* triclinic MgGa2SeSTe2 (space group No. 1): HLE17 electron effective mass m* 0.28 m_e
* cubic Au4Pb4Bi3Sb (space group No. 215): r²SCAN atomic volume 28.3 Å³/atom
* MgHg3ZnTe5 (space group R3m): PBE0 theoretical VBM–CBM gap 1.10 eV
* orthorhombic aluminium thiophosphate (AlPS4) (space group No. 23): HSE06+D3(BJ) theoretical lowest direct bandgap 3.849 eV
* Sc2Co3Ga (space group R-3m): CHGNet 0.3.0 (machine-learned potential) atomic volume 14.2 Å³/atom
* SrZn2Cl6 (space group C2/m): r²SCAN enthalpy of formation -1.80 eV/atom
* monoclinic Ca2InSbO6 (space group No. 12), (100) in-plane biaxial strain of -0.8%: optPBE-vdW atomic volume 13.0 Å³/atom
* triclinic KSnAlF6 (space group No. 1): SG4 (remark: doubtful) orientationally averaged effective hole mass (harmonic average) 2.149 m_e
* tetragonal Fe2PtPd (space group No. 123): HISS (remark: doubtful: it relaxed to a cell whose proportions differ from the given one's by over 8%) theoretical VBM–CBM gap 0.00 eV
* trigonal CaCd5As4 (space group No. 164): GGA-PBEsol electronic DOS in a window of about ±0.2 eV centered on the Fermi energy 0.159 states/eV per atom, VRH shear modulus G 9.49 GPa, Hill Young's modulus EH 27.00 GPa, single-crystal elastic constant C11 91.18 GPa, single-crystal elastic constant C12 55.88 GPa, single-crystal elastic constant C13 36.05 GPa
* cubic MnGa4 (space group No. 229), (111) in-plane biaxial strain of +2%: HSE electronic DOS in a window of about ±0.4 eV centered on the Fermi energy 0.262 states/eV per atom, largest local magnetic moment (spin contribution) 3.147 μB, strain-induced change in total energy 7.102 meV/atom, mean in-plane stress σ∥ (positive = tensile) 3.019 GPa; vs experiment: unstrained MnGa4 (cubic PtHg4 type, Im-3m): ordered moment 0.8 μB (for Mn, 1.5 K, neutron powder diffraction)
* Sr3CaO8 (space group P2): GGA-PBEsol electron effective mass m* 1.06 m_e